Calculated properties

| Compound | Space group | System | Functional | Remark | Result | experimental value |
|---|---|---|---|---|---|---|
| BaAgCuSb2 | P4/nmm, #129 | (100)-oriented surface, thickness t = 9.4 Å | optB88-vdW | - | electronic DOS in a window of about ±0.2 eV centered on the Fermi energy 0.431 states/eV per atom | - |
| CsInBr2 | C2/c, #15 | (001)-oriented surface, thickness t = 16.7 Å | optB86b-vdW | doubtful: it includes the strain energy of another functional's geometry | surface energy γ 0.16 J m-2 | - |
| Lu4PtCd | F-43m, #216 | neutral V_Cd, 24-site supercell | DFT (r2SCAN) | - | average outward displacement of the defect's nearest neighbors 0.029 angstrom; maximum host-atom displacement Δr_max 0.072 angstrom | - |
| In2Sn5 | Immm | (100) surface, 8.4 Å film | HSEsol | doubtful: it includes the strain energy of another functional's geometry | surface energy γ 0.44 J m-2 | - |
| Ge2SnF8 | C2/m, #12 | S_F (site 3 of 3), 1 of 24 replaced | rVV10 | doubtful: the cell isn't fully relaxed | total magnetic moment per cell 1 Bohr magnetons; maximum spin magnetic moment on a single atom 0.287 Bohr magnetons | - |
| AlN | R3m, #160 | P_N (site 2 of 5), 1 of 35 replaced | DFT (r2SCAN) | - | calculated widest gap in the density of states around EF 3.782 eV; calculated energy of the lowest unoccupied state relative to the highest occupied state 3.782 eV | undoped AlN (hexagonal, P63mc): band gap 5.9 eV (293 K) |
| MgCN2 | R-3m, #166 | Cr_Mg, 1 of 16 replaced | DFT (r2SCAN) | - | total magnetic moment per cell 4.001 Bohr magnetons; maximum spin magnetic moment on a single atom 3.654 Bohr magnetons | - |
| V8Co | I4/mmm, #139 | - | DFT (r2SCAN) | - | electronic DOS in a window of about ±0.2 eV centered on the Fermi energy 1.100 states/eV per atom | - |
| Pd5HgSe | P4/mmm, #123 | - | DFT (r2SCAN) | - | lattice parameter along the a axis 4.047 angstrom; unit cell dimension c 7.124 angstrom; crystallographic density Dx 11.55 g/cm³; ⟨dNN⟩ 2.625 angstrom; mean bond length at the Hg site for 12-fold coordination 2.870 angstrom | a = 4.013, c = 7.039 Å (powder XRD) |
| Ga2AlAs3 | P21 | neutral As vacancy (next to 1 Al and 3 Ga), 72-atom cell, from the pure elements | DFT (LDA) | doubtful: it includes the strain energy of another functional's geometry | E_form 3.45 eV | - |
| CaCd3O4 | P4/mmm, #123 | Sb_Cd (site 2 of 2), x_Sb = 16.7% | DFT (LDA) | - | electronic DOS in a window of about ±0.4 eV centered on the Fermi energy 0.109 states/eV per atom | - |
| La4YGa5 | P4/mmm, #123 | - | DFT (PBEsol) | - | C33 82.24 GPa; C44 43.63 GPa; Poisson's ratio from the Hill-averaged bulk and shear moduli 0.284; polycrystalline longitudinal sound velocity 3.925 km/s; isotropic aggregate VS 2.155 km/s; Debye temperature from elastic constants 245.2 K | - |